Calculated properties

compound	space group	system	method	remark	result	lab value
Ga3Al4As7	R3m	-	r2SCAN	-	harmonic average of the effective mass of holes over crystal directions 0.222 m₀	-
WMo2Cr	Imm2	-	r2SCAN	-	V/N 14.7 Å3/atom	-
Sc2Co3Ga	R-3m	at 2.5 GPa	r2SCAN+SOC	-	V/N 13.6 Å3/atom	-
ZrNi2Cu	I4/mmm	-	MACE-MPA-0 (machine-learned potential)	-	Voigt–Reuss–Hill shear modulus 62.00 GPa; Young's modulus (Voigt–Reuss–Hill average) 164.2 GPa; elastic stiffness c11 209.5 GPa; elastic stiffness c12 116.9 GPa; elastic stiffness c13 134.2 GPa; elastic stiffness c33 216.8 GPa	-
Zr3RhPd2Al3	P-62m	-	LAK	doubtful: it includes the strain energy of another functional's geometry	formation energy per atom -0.76 eV atom⁻¹	-
Heusler VCo2Ga	-	-	PBEsol	-	V/N 11.5 Å3/atom	volume 12.08 Å³/atom (diffraction)
MgHfNiZn	F-43m	-	revTPSS	-	mean density of states in a window of roughly ±0.2 eV centred on E_F 0.529 states/eV per atom; average electron speed at the Fermi level 3.946 10⁵ m/s	-
Cd3Zn3S2Se4	P3m1	-	v2-sregTM	-	electron band mass 0.12 m₀	-
B2 ruthenium monoaluminide	-	uniaxially strained by -3.6% along [001], zero transverse strain	HSE06	-	mean density of states in a window of roughly ±0.2 eV centred on E_F 0.575 states/eV per atom; average electron speed at the Fermi level 7.205 10⁵ m/s	-
TiRuNiAl	F-43m	-	r2SCAN+rVV10	doubtful: the average over energy may be far from the value at the Fermi level itself, and can even change the other way	mean density of states in a window of roughly ±0.2 eV centred on E_F 0.712 states/eV per atom	-
Au4InPd7	P-43m	-	OFR2	-	formation energy per atom 0.21 eV atom⁻¹	-
Y2RuNi	P4/mmm	-	MACE-MPA-0 (machine-learned potential)	-	lowest zone-center optical phonon frequency (negative if imaginary) 83.52 cm⁻¹	-